Simulation summary

[GGA-PBE] W2CuAl5 (P4/mmm), +1.6% biaxial strain in the (110) plane: calculated band gap E_g = 0.00 eV
[HSE06@PBE] Na3LiS4 (P-3m1), (0001) plane strained biaxially by +2.4%: calculated band gap E_g = 2.47 eV
[HSEsol] Hf3SnS8, ultrathin sheet: calculated band gap E_g = 0.84 eV
[optB88-vdW] B1 ScN, uniaxial [001] strain of +0.5%: calculated band gap E_g = 0.00 eV; vs measured: unstrained ScN (Fm-3m): band gap = 0.9 eV
[PBE+D3(BJ)] GeSnS4, ultrathin sheet: calculated band gap E_g = 1.00 eV
[DFT-LDA] cubic ZrOS, uniaxial [111] strain of +0.75%: calculated band gap E_g = 2.32 eV
[MS2] Ga2AlNAs2 (Cm): calculated band gap E_g = 0.00 eV
[DFT-LDA] Tl2GeCl3I3 (R3m): calculated band gap E_g = 0.00 eV
[DFT-LDA] HfC (P63mc): calculated band gap E_g = 0.71 eV
[HSE06@PBE] KAuF4 (I4/mcm): calculated band gap E_g = 4.45 eV
[vdW-DF-C09] CdZnSe2 (P63mc), (0001) plane strained biaxially by -3%: calculated band gap E_g = 0.71 eV; vs measured: unstrained CdZnSe2 (alloy, F-43m): band gap = 2.1 eV (experimental value quoted from Adachi's 2009 compilation)
[HSE06@PBE] wurtzite AlN, under +3.6% shear between [0001] and [11-20]: calculated band gap E_g = 5.56 eV; vs measured: unstrained AlN (wurtzite, P63mc): band gap = 6.0 eV (300 K)
[HSE03] La2O2Se (P-3m1): calculated band gap E_g = 3.24 eV
[GGA-PBEsol] cubic perovskite KNbO3: calculated band gap E_g = 1.51 eV
[GW (G₀W₀@PBE)] CdZnTe2 (P-4m2), (110) plane strained biaxially by +2.4%: calculated band gap E_g = 1.45 eV
[GW (G₀W₀@PBE)] MgCdS2 (P3m1): calculated band gap E_g = 3.18 eV